* Ag<sub>7</sub>AuGa<sub>2</sub>Sb in No. 8: r2SCAN density of states N(E) averaged over approximately E<sub>F</sub> ± 0.4 eV 0.294 states/eV per atom
* Ir<sub>2</sub>TiCuAl<sub>2</sub> in No. 99: PBEsol density of states N(E) averaged over approximately E<sub>F</sub> ± 0.4 eV 0.819 states/eV per atom
* ordered SnS<sub>0.25</sub>Se<sub>1.5</sub>Te<sub>0.25</sub> in No. 156, uniaxially strained by +4.5% along [11-20], zero transverse strain: LDA density of states N(E) averaged over approximately E<sub>F</sub> ± 0.4 eV 0.175 states/eV per atom
* Ba<sub>3</sub>MoN<sub>3</sub> in No. 63: MS-B86bl density of states N(E) averaged over approximately E<sub>F</sub> ± 0.4 eV 0.388 states/eV per atom
* Ca<sub>2</sub>Cu<sub>6</sub>P<sub>5</sub> in No. 139, (001) biaxial strain, ε = -0.8%: PBEsol density of states N(E) averaged over approximately E<sub>F</sub> ± 0.4 eV 0.206 states/eV per atom, E<sub>strain</sub> 1.219 meV/atom, mean in-plane stress (negative in compression) -1.438 GPa
* Nb4Co3Ni3Cu2 in Pm, -0.8% biaxial strain in the (001) plane: r2SCAN density of states N(E) averaged over approximately E<sub>F</sub> ± 0.4 eV 1.156 states/eV per atom, E<sub>strain</sub> 2.061 meV/atom, mean in-plane stress (negative in compression) -3.368 GPa
* MgCdSc3Ag in I4/mmm, -2% biaxial strain in the (110) plane: r2SCAN density of states N(E) averaged over approximately E<sub>F</sub> ± 0.4 eV 0.866 states/eV per atom, E<sub>strain</sub> 5.283 meV/atom, mean in-plane stress (negative in compression) -1.741 GPa
* ZrMo<sub>2</sub>Si<sub>3</sub>C<sub>6</sub> in No. 156: r2SCAN density of states N(E) averaged over approximately E<sub>F</sub> ± 0.4 eV 0.307 states/eV per atom
* ordered Zn<sub>0.5</sub>Hg<sub>0.5</sub>AsP in No. 5, ordering with C2 symmetry, 83% of pairs unlike: PBEsol density of states N(E) averaged over approximately E<sub>F</sub> ± 0.4 eV 0.084 states/eV per atom, energy difference ΔE with respect to the C2 arrangement having 67% dissimilar-atom pairs 18.58 meV/atom
* AuSbAs in No. 198, pressurized to 2 GPa: N12 density of states N(E) averaged over approximately E<sub>F</sub> ± 0.4 eV 0.392 states/eV per atom
* Y<sub>6</sub>SiGe<sub>5</sub> in No. 5: PBEsol density of states N(E) averaged over approximately E<sub>F</sub> ± 0.4 eV 0.521 states/eV per atom
* Hf<sub>5</sub>ZrMnMg<sub>5</sub> in No. 44: PBEsol density of states N(E) averaged over approximately E<sub>F</sub> ± 0.4 eV 0.706 states/eV per atom
* CoIn<sub>2</sub> in No. 70, pressurized to 5 GPa: HSE06 density of states N(E) averaged over approximately E<sub>F</sub> ± 0.4 eV 0.434 states/eV per atom
* Ag<sub>6</sub>BiAsO<sub>8</sub> in No. 146: TM density of states N(E) averaged over approximately E<sub>F</sub> ± 0.4 eV 0.322 states/eV per atom
* LaCuNb<sub>2</sub>O<sub>7</sub>Br in No. 123: v2-sregTM density of states N(E) averaged over approximately E<sub>F</sub> ± 0.4 eV 0.186 states/eV per atom
* Cs3KO8 in C2: r2SCAN density of states N(E) averaged over approximately E<sub>F</sub> ± 0.4 eV 1.300 states/eV per atom
* oxyvanite (V<sub>3</sub>O<sub>5</sub>): r2SCAN density of states N(E) averaged over approximately E<sub>F</sub> ± 0.4 eV 0.493 states/eV per atom, spin polarization near the Fermi level 99.94 %, largest on-site spin moment 1.742 Bohr magnetons [expt.: V3O5 (P2/c): ordered moment 1.05 μB (for V, 1.5 K, neutron powder diffraction)]
* triclinic C6H14AgN4O12 in P-1: BEEF-vdW density of states N(E) averaged over approximately E<sub>F</sub> ± 0.4 eV 0.096 states/eV per atom
* ordered Cd<sub>2</sub>SnSe<sub>0.5</sub>Te<sub>2.5</sub> in No. 156: PBEsol density of states N(E) averaged over approximately E<sub>F</sub> ± 0.4 eV 0.207 states/eV per atom
* TaW2Mo3 in I4/mmm: optB88-vdW density of states N(E) averaged over approximately E<sub>F</sub> ± 0.4 eV 0.480 states/eV per atom
* NbWSe2Te2 in P3m1, -0.5% biaxial strain in the (0001) plane: rev-vdW-DF2 (remark: doubtful: the average over energy may be far from the value at the Fermi level itself, and can even change the other way) density of states N(E) averaged over approximately E<sub>F</sub> ± 0.4 eV 0.509 states/eV per atom
* WRu6Ti5 in Cmmm, on the lattice of WRu6Al5: r²SCAN+SOC density of states N(E) averaged over approximately E<sub>F</sub> ± 0.4 eV 0.542 states/eV per atom
* AgGaSe2 in Cm: r2SCAN density of states N(E) averaged over approximately E<sub>F</sub> ± 0.4 eV 0.180 states/eV per atom
* Pd<sub>8</sub>Mn in No. 139, spins antiparallel between neighbouring (110) planes: HSE06 density of states N(E) averaged over approximately E<sub>F</sub> ± 0.4 eV 0.594 states/eV per atom, largest on-site spin moment 4.419 Bohr magnetons
* MgMnSn in No. 129, spins antiparallel between neighbouring (001) planes: PBEsol density of states N(E) averaged over approximately E<sub>F</sub> ± 0.4 eV 0.611 states/eV per atom, largest on-site spin moment 2.342 Bohr magnetons, E − E<sub>FM</sub> (FM-initialized reference) -12.87 meV per Mn atom
* CrRh<sub>2</sub>Ni<sub>9</sub> in No. 123: OFR2 density of states N(E) averaged over approximately E<sub>F</sub> ± 0.4 eV 1.545 states/eV per atom, spin polarization near the Fermi level -14.97 %, largest on-site spin moment 2.383 Bohr magnetons
* Cu<sub>2</sub>Sn<sub>2</sub>Te<sub>3</sub> in No. 14, pressurized to 2 GPa: TM density of states N(E) averaged over approximately E<sub>F</sub> ± 0.4 eV 0.306 states/eV per atom
* ordered TiS<sub>0.5</sub>Te<sub>0.75</sub>Se<sub>0.75</sub> in No. 6, cell parameters taken from W<sub>4</sub>S<sub>2</sub>Te<sub>3</sub>Se<sub>3</sub>: rVV10 density of states N(E) averaged over approximately E<sub>F</sub> ± 0.4 eV 0.794 states/eV per atom
* Ti<sub>2</sub>NbAl<sub>9</sub> in No. 12, (001) biaxial strain, ε = +3%: r2SCAN density of states N(E) averaged over approximately E<sub>F</sub> ± 0.4 eV 0.328 states/eV per atom, E<sub>strain</sub> 21.20 meV/atom, mean in-plane stress (negative in compression) 6.986 GPa
* La3YSc2O6 in C2/m: r2SCAN density of states N(E) averaged over approximately E<sub>F</sub> ± 0.4 eV 0.328 states/eV per atom
* ordered NbVSi<sub>2</sub>As<sub>1.5</sub>P<sub>0.5</sub> in No. 107: PBEsol density of states N(E) averaged over approximately E<sub>F</sub> ± 0.4 eV 0.272 states/eV per atom, Hill-averaged shear modulus G<sub>H</sub> 109.8 GPa, VRH Young's modulus 270.3 GPa, elastic modulus C<sub>11</sub> 366.7 GPa, elastic modulus C<sub>12</sub> 47.32 GPa, elastic modulus C<sub>13</sub> 82.14 GPa
* Sc<sub>6</sub>Co<sub>2</sub>Ru<sub>3</sub> in No. 71: r2SCAN density of states N(E) averaged over approximately E<sub>F</sub> ± 0.4 eV 0.619 states/eV per atom, Hill-averaged shear modulus G<sub>H</sub> 44.36 GPa, VRH Young's modulus 118.5 GPa, polycrystalline Poisson's ratio ν (Hill average) 0.336, aggregate compressional wave velocity V<sub>P</sub> 5.424 km/s, transverse sound velocity v<sub>t</sub> of the polycrystalline aggregate 2.699 km/s